DFT results

- Rb₂CaMgAs₂ [P-4m2]: TPSSh theoretical VBM–CBM gap 1.85 eV
- K₃TlBr₄ [Pm-3m]: TASK theoretical VBM–CBM gap 4.88 eV
- K2NaIrH6 [Fm-3m]: WC theoretical VBM–CBM gap 2.44 eV
- W₃TiCN₃ [P4mm], on the lattice of Hf3TiCN3: PBEsol theoretical VBM–CBM gap 0.00 eV
- ordered Hf₀.₅Ti₀.₅WO₄ [Cmmm]: PBEsol theoretical VBM–CBM gap 0.00 eV
- ZrTiS6 [Pm]: DD-RSH-CAM theoretical VBM–CBM gap 1.65 eV
- ordered GaP₀.₂₅As₀.₅Sb₀.₂₅ [P-42m]: HISS theoretical VBM–CBM gap 1.18 eV
- PbZn₄Se₃Te₂ [R3m]: HSE06 theoretical VBM–CBM gap 0.33 eV
- Sn₃Pb₃S₂Se₄ [C2], -1% biaxial strain in the (010) plane: HSE06 theoretical VBM–CBM gap 0.25 eV
- In₃Al₄P₇ [R3m], on the lattice of In3Al4As7: HISS+SOC theoretical VBM–CBM gap 2.35 eV
- ordered Sc₃Si₀.₅Ge₀.₅C [Fm-3m], +0.8% biaxial strain in the (001) plane: WC theoretical VBM–CBM gap 0.00 eV
- MgZn₂As₂ [P-3m1]: evGW0@r2SCAN theoretical VBM–CBM gap 0.71 eV
- ordered Mg₀.₅Zn₀.₅S₀.₅Se₀.₅ [P-4m2], +3% biaxial strain in the (001) plane, other dimensions held: r2SCAN+D4 theoretical VBM–CBM gap 2.53 eV
- ordered Sr₀.₅Ca₀.₅IrSi [P4mm]: HSE12s+SOC theoretical VBM–CBM gap 0.00 eV
- Pb₃CdS₂Se₂ [R3m], -4.5% uniaxial strain along [11-20]: r2SCANh+SOC theoretical VBM–CBM gap 0.82 eV
- orthorhombic CuGeO₃, -1% biaxial strain in the (001) plane: r2SCAN+rVV10 (remark: not the ground state) theoretical VBM–CBM gap 0.96 eV; vs experiment: unstrained CuGeO3 (orthorhombic chain germanate, Pmma): band gap 3.5 eV (optical absorption)